Computed values

CuPaGe (P6$_{3}$/mmc)
functional: PBEsol
volumetric mass density: 11.02 g/cm3
D(E$_{F}$): 0.59 per eV per atom

YCoSi (P4/nmm), no spin
functional: r2SCAN
volumetric mass density: 5.55 g/cm3
cohesive energy (E$_{coh}$): 5.20 eV per atom
D(E$_{F}$): 0.43 per eV per atom

Mg2ScO2(BO3) (Pm)
functional: HSE06
theoretical direct gap E$_{g}$^dir: 4.43 eV

PdMn$_{2}$F$_{6}$ (P4$_{2}$/mnm)
functional: HSE06
HSE06 band gap: 2.94 eV

Mn$_{4}$OSe$_{3}$ (I$\bar{4}$2m)
functional: BEEF-vdW
volumetric mass density: 4.57 g/cm3

AuCa$_{6}$N$_{3}$Br$_{2}$ (P$\bar{3}$m1)
functional: r2SCAN
volumetric mass density: 4.36 g/cm3
energy relative to competing phases: 7 meV/atom
cohesive energy (E$_{coh}$): 4.14 eV per atom

KNd2CuS4 (Cmcm)
functional: r2SCANh
cell volume per atom: 24.7 Å³ per atom
experiment: volume 24.27 Å³/atom (diffraction)

LaIr4PbB4 (F222)
functional: r2SCAN
net spin moment: 0.00 Bohr magnetons per atom

Cu$_{3}$O$_{4}$ (P2$_{1}$/c)
functional: r2SCAN
largest atomic magnetic moment: 0.21 μ_B
unsigned degree of spin polarisation at E$_{F}$: 51 %

Ni2Al2Si (P3m1)
functional: PBEsol
net spin moment: 0.00 Bohr magnetons per atom

B3Se2S3I (P21/m)
functional: HSE06
theoretical direct gap E$_{g}$^dir: 1.82 eV

SrLi$_{3}$NaP$_{2}$ (R3m)
functional: HSE06
theoretical direct gap E$_{g}$^dir: 2.10 eV

Zr3NiO (Cmcm)
functional: r2SCAN
net spin moment: 0.00 Bohr magnetons per atom

Ca2Zr5O12 (P1)
functional: r2SCAN
volumetric mass density: 5.04 g/cm3
energy relative to competing phases: 39 meV/atom
cohesive energy (E$_{coh}$): 7.14 eV per atom

CaBiO$_{4}$N (Cm)
functional: HSE06
ΔE$_{f}$: -1.36 eV per atom

Rh$_{3}$Ca$_{2}$As (R$\bar{3}$m)
functional: anisotropic Eliashberg theory in PBEsol
anisotropic Eliashberg T$_{c}$: 0.5 K

ScCN$_{2}$F (P2/m)
functional: r2SCAN
volumetric mass density: 2.44 g/cm3
cohesive energy (E$_{coh}$): 6.17 eV per atom

CdNa$_{2}$GeO$_{4}$ (I$\bar{4}$2m)
functional: HSE06
theoretical energy band gap: 3.55 eV

BaSe$_{2}$ (P6$_{3}$/mmc)
functional: DD-r2SCANH with spin-orbit coupling
theoretical energy band gap: 3.01 eV

KBF4 (I-4)
functional: PBE
volumetric mass density: 2.24 g/cm3
energy relative to competing phases: 30 meV/atom
cohesive energy (E$_{coh}$): 4.95 eV per atom
experiment: KBF4 (avogadrite, Pnma): density 2.5 g/cm³

CaO2H2 (Pnma)
functional: PBE
cell volume per atom: 12.0 Å³ per atom
experiment: CaO2H2 (P-3m1): volume 11.04 Å³/atom (diffraction)

ScCsCl$_{3}$ (P6$_{3}$/mmc)
functional: HSEsol
cell volume per atom: 28.3 Å³ per atom
experiment: volume 28.28 Å³/atom (diffraction)

Bi7O6S2F5 (I4mm)
functional: r2SCAN+rVV10
cell volume per atom: 16.1 Å³ per atom

LiFeC$_{2}$N$_{4}$ (Pnnm)
functional: r2SCAN
theoretical energy band gap: 0.26 eV

FeSeI (I2$_{1}$2$_{1}$2$_{1}$)
functional: r2SCAN
maximum altermagnetic spin splitting: 0.82 eV
mean altermagnetic spin-splitting energy ⟨ΔE⟩: 0.130 eV
energy gain of the most stable altermagnetic configuration over the lowest non-altermagnetic one: 33.0 meV per magnetic atom

ordered TiBr$_{0.5}$Cl$_{1.5}$ (Ima2)
functional: r2SCAN+U+rVV10
largest atomic magnetic moment: 1.54 μ_B
J$_{s}$: 0.00 T
energy of the lowest non-ferromagnetic order relative to the ferromagnetic state: -29 meV per magnetic atom

MnRbO$_{2}$ (P2$_{1}$/m)
functional: r2SCAN+rVV10
theoretical energy band gap: 2.22 eV

Sb$_{2}$S$_{3}$ (C2)
functional: r2SCAN+rVV10
cell volume per atom: 26.0 Å³ per atom
experiment: Sb2S3 (Pnma): volume 24.41 Å³/atom (diffraction)

MAX-phase GaTi$_{2}$N
functional: PBE
bulk modulus K: 158 GPa
experiment: bulk modulus 189 GPa (anvil cell compression)

SnPbO$_{2}$ (Pmma), start: r²SCAN
functional: G₀W₀@r2SCAN
smallest direct energy gap from single-shot GW with r²SCAN orbitals and eigenvalues: 1.31 eV
smallest vertical gap minus band gap by single-shot GW on r2SCAN orbitals: 0.00 eV

rhombohedral BaTiO3 (R3m)
functional: r2SCAN
cell volume per atom: 13.0 Å³ per atom
experiment: volume 12.84 Å³/atom (diffraction)

ordered AgBiSe$_{0.5}$S$_{1.5}$ (R$\bar{3}$m)
functional: HSE06
theoretical direct gap E$_{g}$^dir: 2.06 eV